Calculated properties

| formula | symmetry | case | experimental value | theory | result |
|---|---|---|---|---|---|
| calcium dichloride | Pa-3, no. 205 | - | CaCl2 (Pnnm): volume = 28.09 Å³/atom (diffraction) | DFT-r2SCAN | volume 25.9 Å³/atom |
| Na2ZnSn5 | I-42d | - | - | DFT-r2SCAN | magnetic moment 0.00 μB/atom |
| Pt7Cu2AgAlO2 | R3m, no. 160 | - | - | r2SCAN+rVV10 | spin polarisation of the current, negative for the minority spin 0.0 %; root-mean-square Fermi velocity 4.07 10⁵ m/s; lowest plasma frequency of any direction 0.42 eV; resistivity times mean free path 8.7 10⁻¹⁶ Ω m²; resistivity times mean free path, along the best axis 5.8 10⁻¹⁶ Ω m²; resistivity times mean free path, along the worst axis 669.5 10⁻¹⁶ Ω m² |
| rock-salt zirconium(IV) carbide | - | - | density = 6.51 g/cm³ | DFT-PBEsol | density 6.74 g/cm³; states at Fermi level 0.15 per eV per atom |
| LaIBr2 | Pmmn | - | - | r2SCAN+rVV10 | formation energy -2.08 eV/atom |
| BaAu | Cmcm, no. 63 | - | BaAu (Pnma): volume = 32.83 Å³/atom (diffraction) | DFT-r2SCAN | volume 33.7 Å³/atom |
| Li4FeSb2 | P4122, no. 91 | - | - | DFT-r2SCAN | electron effective mass 1.45 m_e |
| CsTi2Bi2N | P4/mmm, no. 123 | - | - | DFT-PBEsol | resistivity at 300 K of a square wire 8 nm wide 140.0 μΩ cm |
| ScTc2Al | Fm-3m, no. 225 | - | - | DFT-r2SCAN | largest atomic moment 0.92 μB; magnetisation 0.00 T; size of the spin polarisation at Fermi level 0.0 %; lead of parallel spins over the best other order -12 meV per magnetic atom |
| Tc3Ge7 | Cmcm | no spin | - | DFT-r2SCAN | formation energy -0.14 eV/atom |
| SrSn2Cl6 | P-62m, no. 189 | - | - | r2SCAN+rVV10 | volume 24.4 Å³/atom |
| barium tellurite | Pm-3m, no. 221 | - | - | r2SCAN+rVV10 | magnetic moment 0.00 μB/atom |
| Ca2NiHg | Fm-3m, no. 225 | - | - | DFT-r2SCAN | volume 23.1 Å³/atom |
| InGeTe3 | R-3, no. 148 | - | - | DFT-HSE06 | theoretical least direct gap 1.28 eV |
| SiClF2 | P-1 | - | - | DFT-HSE06 | theoretical least direct gap 2.91 eV |
| PaO(IO4) | Pna21, no. 33 | - | - | DFT-HSE06 | theoretical least direct gap 4.34 eV; theoretical band gap with spin-orbit coupling 3.96 eV |
| Th2Pd2Se | I4/mmm, no. 139 | - | - | r2SCAN+rVV10 | density 10.90 g/cm³; energy above competing phases -9 meV/atom; cohesive energy 6.11 eV/atom; states at Fermi level 0.37 per eV per atom |
| CuAsTe | P21/m | - | - | rev-vdW-DF2 | density 6.04 g/cm³; energy above competing phases 35 meV/atom; states at Fermi level 0.22 per eV per atom |
| sodium tetrathioarsenate | Pmn21, no. 31 | - | - | DFT-r2SCAN | magnetic moment 0.00 μB/atom |
| CaBeSiH | P4/nmm, no. 129 | - | - | DFT-r2SCAN | density 2.25 g/cm³; energy above competing phases 138 meV/atom; cohesive energy 3.52 eV/atom; states at Fermi level 0.25 per eV per atom |
| Ba2CoTeO6 | Fm-3m, no. 225 | - | - | r2SCAN+U | theoretical least direct gap 2.20 eV |
| PbBr2 | Fm-3m | - | PbBr2 (Pnma): formation enthalpy = -277.4 kJ/mol (298 K) | DFT-r2SCAN | formation energy -1.03 eV/atom |
| layered alpha-lithium aluminium oxide | - | - | - | DFT-r2SCAN | static dielectric constant 11.2 |
| Zr6AuBi | Pm-3 | - | - | DFT-r2SCAN | volume 21.9 Å³/atom |